DFT results

With BEEF-vdW, we obtain for palladium (space group No. 63) a mean density of states in a window of roughly ±0.4 eV centred on E_F of 1.969 states/eV per atom.
With TPSS, we obtain for SrAu2Ge2 (space group I4/mmm) an E_f of -0.43 eV atom⁻¹.
With DFT-HSE06, we obtain for ZrCo₂Ge₂ (space group No. 139) (under biaxial strain of +1.6% in the (110) plane) a volume per atom of 14.5 Å^3/atom.
With DFT-PBEsol, we obtain for cadmium metasilicate (space group No. 72) a softest optical mode frequency at q = 0 (negative if unstable) of -50.26 cm⁻¹, a one-third of the trace of the high-frequency dielectric tensor of 3.313 and an orientationally averaged refractive index in the long-wavelength limit of 1.820. In the lab, CdSiO3 (orthorhombic) shows a refractive index of 1.739 (at 589 nm).
Calculations on Ca5B3O9F (space group Cm) with CHGNet 0.3.0 (machine-learned potential) yield a volume per atom of 13.0 Å^3/atom. Experiment gives it a volume of 12.59 Å³/atom (diffraction).
Calculations on L12 Ag₃Au with rVV10 yield a softest optical mode frequency at q = 0 (negative if unstable) of 91.24 cm⁻¹.
Calculations on Al₃B₂N₄Sb (space group No. 160) with DFT-r2SCAN (remark: without LO-TO splitting) yield a highest-frequency Γ mode without LO–TO splitting of 1132 cm⁻¹.
Calculations on B2 MnNi (space group No. 221) (+0.8% strain applied along the [110] axis) with PET-OMat-S (machine-learned potential) yield a softest optical mode frequency at q = 0 (negative if unstable) of 239.7 cm⁻¹.
With PBEsol+SOC, we obtain for WCrO4 (space group Immm) (remark: doubtful: the cell's symmetry or starting geometry may have kept it from a lower structure) a mean density of states in a window of roughly ±0.4 eV centred on E_F of 0.281 states/eV per atom.
With BEEF-vdW, we obtain for Si4C3Ge (space group P-43m) (-0.5% biaxial strain in the (001) plane) a mean density of states in a window of roughly ±0.2 eV centred on E_F of 0.140 states/eV per atom, an E_strained − E_unstrained of 0.609 meV atom⁻¹ and an avg. in-plane stress (+ = tension) of -1.476 GPa.
With DFT-HSE06, we obtain for CdNi₂Sr (space group No. 166) a calculated VBM–CBM gap of 0.00 eV.
Calculations on Mg₄Te₂SSe (space group No. 25) with DFT-PBEsol yield an E_f of -1.03 eV atom⁻¹.
With MACE-MPA-0 (machine-learned potential), we obtain for AgAuPtY (space group No. 22) (remark: doubtful: it relaxed to a cell whose proportions differ from the given one's by over 8%) a volume per atom of 19.5 Å^3/atom.
Calculations on Na2MgH4 (space group I4/mmm) with PET-OMat-S+D3(BJ) (machine-learned potential) yield a bulk modulus K of 33 GPa.
With HSEsol+SOC, we obtain for NiZrSi (space group No. 139) a mean density of states in a window of roughly ±0.2 eV centred on E_F of 0.461 states/eV per atom.
Calculations on NaIn2Cl3 (space group Immm) with DFT (LDA) yield a hole effective mass (harmonic mean over directions) of 0.626 m_0.
Calculations on SnFe₆Ge (space group No. 123) (at the lattice parameters of Fe₆GaGe) with DFT-PBEsol yield a softest optical mode frequency at q = 0 (negative if unstable) of 134.4 cm⁻¹.
With DFT-PBEsol, we obtain for In₄NSb₃ (space group No. 25) a volume per atom of 28.6 Å^3/atom.
Calculations on ThSF₂ (space group No. 59) with DFT-HSE06 yield a cell length a of 4.102 Å, a b of 5.245 Å, a lattice parameter c of 6.005 Å, a mass per unit volume of 7.764 g/cc and an average distance from each atom to its closest neighbor of 2.550 Å.
With DFT-PBEsol, we obtain for AlMo (space group No. 227) (remark: doubtful) a mean carrier speed at the Fermi energy of 5.163 10⁵ m/s.
Calculations on MgSbS₂Br (space group No. 12) with DFT-r2SCAN (remark: doubtful) yield an electron effective mass m* of 0.44 m_0.
With DSH, we obtain for ZrHfS₃Se (space group No. 6) (+1% strain applied along the [001] axis) a calculated minimum vertical band gap of 1.899 eV.
Calculations on Al₂CuNiCo (space group No. 156) (under +3% shear between [0001] and [11̄00]) with DFT-HSE06 yield a mean density of states in a window of roughly ±0.2 eV centred on E_F of 0.373 states/eV per atom, an E_strained − E_unstrained of 1.783 meV atom⁻¹ and a shear stress of 1.459 GPa.
Calculations on Ti2Cu3Ga (space group R-3m) with r2SCAN+D3(BJ)-ATM yield a mean density of states in a window of roughly ±0.2 eV centred on E_F of 0.509 states/eV per atom, a spin polarization near the Fermi level of -10.59 % and a highest spin moment of any atom of 1.195 μ_B.